{"compound": "ordered NiGa0.25Al0.75", "space_group": "P4/mmm, tetragonal", "method": "PET-OMat-S (machine-learned potential)", "elastic constant C44 [GPa]": 111.5}
{"compound": "MoSSe", "system": "nanosheet", "method": "DFT (r2SCAN)", "remark": "doubtful", "ionization energy [eV]": 6.2}
{"compound": "LaScAl2O6", "space_group": "Imm2", "method": "DFT (r2SCAN)", "calculated smallest direct gap [eV]": 4.194}
{"compound": "ordered In0.5Al0.5Bi", "space_group": "R3m, rhombohedral", "method": "PET-MAD-S 1.6 (machine-learned potential)", "shear modulus (Hill average) [GPa]": 21.25, "Young's modulus (Hill average) [GPa]": 54.27, "elastic constant C11 [GPa]": 73.54, "elastic constant C12 [GPa]": 26.53, "elastic constant C13 [GPa]": 21.96, "elastic constant C33 [GPa]": 77.11}
{"compound": "W2SSe3", "space_group": "P3m1", "method": "GFN1-xTB (tight binding)", "calculated band gap [eV]": 1.4}
{"compound": "beta-Ge3N4", "method": "DFT (PBEsol)", "density [g/cm³]": 5.258, "mean distance to the nearest neighbour [Å]": 1.836, "lattice constant a [Å]": 8.051, "lattice constant c [Å]": 3.082, "shortest distance from Ge to another atom [Å]": 1.834, "expt.": "a = 8.038, c = 3.074 Å (β); Ge3N4 (hexagonal): density 5.25 g/cm³ (powder, 298 K)"}
{"compound": "Cs2SnI6 double perovskite", "method": "PET-MAD-S 1.6+D3(BJ) (machine-learned potential)", "volume [Å³/atom]": 43, "expt.": "volume 43.67 Å³/atom (293 K, diffraction)"}
{"compound": "Ba4Bi3", "space_group": "I-43d, cubic", "system": "under biaxial strain of +0.75% in the (111) plane", "method": "DFT (PBEsol)", "volume [Å³/atom]": 41, "expt.": "unstrained Ba4Bi3 (I-43d): volume 41.94 Å³/atom (diffraction)"}
{"compound": "PdCuAl2", "space_group": "P-3m1, trigonal", "system": "fixed AuCuAl2 cell", "method": "DFT (PBE)", "remark": "without LO-TO splitting", "highest zone-center phonon frequency [cm-1]": 248}
{"compound": "PbSnSSe", "space_group": "Pmm2, orthorhombic", "system": "sheared by +4.5% between the [010] and [100] axes", "method": "DFT (r2SCAN)", "remark": "without LO-TO splitting", "highest zone-center phonon frequency [cm-1]": 177}
{"compound": "Na2La2Hf3O10", "space_group": "I4/mmm, tetragonal", "system": "under 2 GPa", "method": "PET-OMAD-S (machine-learned potential)", "volume [Å³/atom]": 14}
{"compound": "C", "space_group": "Fd-3m, cubic", "method": "GW (G0W0@PBE)", "calculated smallest direct gap [eV]": 7.330, "expt.": "smallest direct gap 7.3 eV (diamond, Γ25'v to Γ15c)"}